Calculated properties

Formula; Space group; Case; Functional; Theoretical band gap [eV]; lab value
BiCaCu; Pnma; (010) surface plane, 11.5 Å slab; HISS; 0.38; -
zircon-type BVO; -; (100) surface plane, 7.3 Å slab; DFT (LDA); 3.01; -
Mg2Zr2PdAuIn2; P-4m2; -; SOGGA; 0.00; -
TlCoBiCl6; P312; (11-20) surface, 13.4 Å film; hybrid DFT (HSE06); 4.00; -
iron monoaluminide (FeAl); Imma; (110) surface plane, 9.6 Å slab; hybrid DFT (HSE06); 0.00; bulk FeAl (Pm-3m): band gap 0 eV (metallic, no gap)
LaMg₃; P6₃/mmc; -; sX-LDA; 0.00; LaMg3 (Fm-3m): band gap 0 eV (a metal, no gap)
ordered WMo₂Al₀.₅Ga₀.₅; Pmmm; -; DFT (PBEsol); 0.00; -
Na2PdH4; I4/mmm; (100) surface, 13.1 Å film; DFT (PBEsol); 2.17; -